Computed values

alpha-gallium trifluoride by r2SCAN meta-GGA -> volume 12 Å³ per atom [experiment: volume = 11.77 Å³/atom (293 K, diffraction)]